Simulation summary

Compound & Space group & Case & measured & Method & Remark & Result \\
\hline
orthorhombic Ba3ZrTi2O9 (barium zirconium titanium oxide) & Pmm2 & under 8 GPa & - & HSE06 hybrid DFT & - & calculated energy band gap 3.69 eV \\
cubic NiCu2 intermetallic & Fm-3m & - & - & EAM (force field) & - & c11 76.99 GPa; c12 116.0 GPa; c44 -46.70 GPa \\
GaSe & - & sheet, on the lattice of GaTe & - & HSE06@PBE & - & calculated lowest direct bandgap 1.913 eV \\
orthorhombic ZrNbMo2Si4 (zirconium niobium molybdenum silicide) & Pmmm & - & - & GGA-PBEsol & - & lattice parameter a 3.439 Å; b lattice parameter 4.610 Å; cell parameter along the c axis 7.702 Å; calculated density 6.643 g/cm^3; avg. NN distance rNN 2.565 Å \\
MoSSe & P-6m2 & P-6m2 order with 35% unlike pairs & - & GFN1-xTB (tight binding) & doubtful: it relaxed to a cell whose proportions differ from the given one's by over 8% & volume per atom 19.0 Å3/atom \\
InGaN2 & P3m1 & at 2 GPa & In0.5Ga0.5N (alloy, wurtzite, P63mc): band gap = 1.75 eV (film, 295 K, optical absorption) & GW (G0W0@PBE) & - & calculated energy band gap 0.86 eV \\
rhombohedral CoNi2Cu2 intermetallic & R-3m & - & - & EAM (force field) & - & c44 58.85 GPa; polycrystalline Poisson's ratio ν (Hill average) 0.295; isotropic aggregate VP 5.169 km/s; polycrystalline shear wave velocity 2.786 km/s; θD from the mean sound velocity 412.3 K \\
orthorhombic aluminium niobate & Cmmm & - & - & GGA-PBE & - & E_f -2.75 eV atom⁻¹ \\